Simulation summary

1. C3N5Nb6Zr2 (#156), biaxially strained by +1.5% in the (0001) plane: PBE a-axis lattice constant 3.118 Å, lattice parameter c 22.69 Å, ρ 7.352 g/cc, mean nearest-neighbour distance 2.278 Å, shortest bond length from Nb to its first coordination sphere 2.250 Å, largest Nb–ligand distance in the first coordination shell 2.306 Å
2. Ba2O9SrTi3 (#156): PBE m_e* 1.32 m₀
3. AlAs3In2 (#119), -1% uniaxial strain parallel to [110]: PBEsol softest optical mode frequency at q = 0 (negative if unstable) 43.21 1/cm
4. Sc3In2AlN6 (P3m1), +1.5% biaxial strain in the (0001) plane: PBEsol cell volume per atom 11.4 Å³/atom
5. Co2NiSi6 (#139), biaxially strained by -1% in the (100) plane: PET-OMat-S (machine-learned potential) cell volume per atom 12.7 Å³/atom
6. wurtzite zinc telluride (#186): RPBE+D3 cell volume per atom 28.8 Å³/atom; vs measured: volume 27.59 Å³/atom (diffraction)
7. HfW3Si4 (Pmm2): PBE electronic DOS in a window of about ±0.2 eV centered on the Fermi energy 0.410 states/eV per atom
8. α-anhydrous cadmium sulfate, -3% uniaxial strain parallel to [001]: PBE0@PBE computed E_gap 5.67 eV
9. zinc blende Si0.5Ge0.5: PBEsol+D3(BJ) cell volume per atom 20.8 Å³/atom
10. O5PdSe2 (#15), +4.5% [001]/[010] shear strain: rev-vdW-DF2 mean nearest-neighbour distance 1.774 Å, shortest bond length from Se to its first coordination sphere 1.715 Å, largest Se–ligand distance in the first coordination shell 1.825 Å
11. InSe4V (#14), nonmagnetic calculation: PBE (remark: doubtful: it includes the strain energy of another functional's geometry) ΔE with respect to the FM-initialized state 174.4 meV per V atom
12. CdCu2PbTe4 (#121): PBE ρ 6.187 g/cc, mean nearest-neighbour distance 2.685 Å, a-axis lattice constant 6.366 Å, lattice parameter c 12.68 Å, average distance from the Pb site to its 4 nearest neighbors 2.965 Å